Computed values

- monoclinic Bi$_{2}$MnSnS$_{6}$ in #4: r²SCAN+rVV10 magnetic moment 0.0 μB/atom
- trigonal GaSnSe$_{2}$ in #156: rev-vdW-DF2 magnetic moment 0.0 μB/atom
- Tl2Ba2GeSe5 in P-1: r²SCAN+rVV10 magnetic moment 0.0 μB/atom
- SrYO2 in P2/m: r2SCAN meta-GGA magnetic moment 0.1 μB/atom
- triclinic SiAs$_{2}$Se$_{7}$ in #2: r²SCAN+rVV10 magnetic moment 0.0 μB/atom
- monoclinic Mg$_{3}$MoN$_{4}$ in #12: r2SCAN meta-GGA magnetic moment 0.0 μB/atom
- ZnFeOCl3 in Pmmn: r²SCAN+U+rVV10 magnetic moment 0.0 μB/atom
- monoclinic IrCuSi$_{2}$ in #4: r2SCAN meta-GGA magnetic moment 0.0 μB/atom
- antiperovskite Fe3RhN in Pm-3m: r2SCAN meta-GGA magnetic moment 1.9 μB/atom [lab value: saturation moment per atom = 1.66 μB (powder, saturation magnetisation)]
- monoclinic Ba$_{3}$Sn$_{4}$Ge$_{2}$ in #12: r2SCAN meta-GGA magnetic moment 0.0 μB/atom
- TcSiO4 in Cmmm: r2SCAN meta-GGA magnetic moment 0.0 μB/atom
- Li3Mg2Ni2RuO8 in Cmm2: r²SCAN+U magnetic moment 0.0 μB/atom